Calculated properties

We ran SevenNet-l3i5+D3(BJ) (machine-learned potential) on Ga3O14Si2Sr3Ta in P321, no. 150 and found that its V/N is 13.3 Å^3/atom. Experimentally, Ga3O14Si2Sr3Ta (P321) has a volume of 13.15 Å³/atom (diffraction).